Calculated properties

1. Zn$_{2}$SnPbSb$_{4}$ (No. 82): SevenNet-l3i5 (machine-learned potential) volume 33.5 Å³/atom
2. B$_{4}$NP$_{2}$As (No. 25): GFN1-xTB (tight binding) volume 10.7 Å³/atom
3. LiLa$_{2}$RuO$_{6}$ (No. 12): HSE (remark: not the ground state) volume 12.1 Å³/atom [experiment: LiLa2RuO6 (P21/c): volume = 12.20 Å³/atom (diffraction)]
4. TiNiGa (No. 189), ε$_{biax}$ = -0.5% in the (10$\bar{1}$0) plane: GGA-PBEsol volume 13.3 Å³/atom [experiment: unstrained TiNiGa (P-62m): volume = 14.08 Å³/atom (diffraction)]
5. Ir$_{2}$Bi$_{2}$SeS (No. 4): vdW-DF3-opt1 volume 20.4 Å³/atom
6. CaGeP$_{2}$ (No. 122): LDA volume 21.8 Å³/atom
7. MgCdSSe (P3m1), -1.5% biaxial strain in the (0001) plane: r²SCAN volume 25.3 Å³/atom
8. Al3As2Sb (P3m1): LDA volume 24.3 Å³/atom
9. AlInN2 (P-4m2): r²SCAN volume 12.8 Å³/atom
10. Y$_{2}$PdGe (No. 38): GGA-PBEsol volume 22.1 Å³/atom
11. ScTe (No. 129): SCAN+rVV10 volume 25.1 Å³/atom [experiment: ScTe (P63/mmc): volume = 24.71 Å³/atom (293 K, diffraction)]
12. Ag2CdSiSeTe3 (Cm): LDA volume 27.9 Å³/atom
13. InGa$_{3}$PAs$_{3}$ (No. 160), +3% uniaxial deformation along [1$\bar{1}$00]: GGA-PBEsol volume 23.7 Å³/atom
14. RhCu$_{2}$Al$_{4}$ (No. 65): PET-OMat-S (machine-learned potential) volume 14.5 Å³/atom
15. KMgCuS$_{2}$ (No. 13): SevenNet-0 (machine-learned potential) volume 24.1 Å³/atom
16. LaRu$_{2}$SiAs (No. 107), pressurized to 2 GPa: r²SCAN volume 17.9 Å³/atom
17. NiCuPb2 (P-3m1): r²SCAN volume 19.6 Å³/atom
18. Ba2LaTaO6 (R-3), +2.4% uniaxial strain along [1-100]: r2SCAN-L volume 16.3 Å³/atom
19. GaO (No. 44), +1% uniaxial deformation along [010]: vdW-DF3-opt1 volume 15.3 Å³/atom
20. Na$_{2}$LaBiSe$_{4}$ (No. 10): PET-OMat-S (machine-learned potential) volume 28.3 Å³/atom
21. In$_{5}$AlP$_{6}$ (No. 25): GGA-PBEsol volume 24.5 Å³/atom
22. hexagonal diamond Si (No. 194), ε$_{biax}$ = -1.5% in the (10$\bar{1}$0) plane: PET-OMAD-S (machine-learned potential) volume 19.6 Å³/atom [experiment: unstrained Si (Fd-3m): volume = 20.02 Å³/atom (diffraction)]
23. Sr2Hf3O8 (C2/m): r²SCAN volume 15.2 Å³/atom
24. CsAu$_{2}$F$_{3}$ (No. 71): r2SCAN+SOC volume 21.0 Å³/atom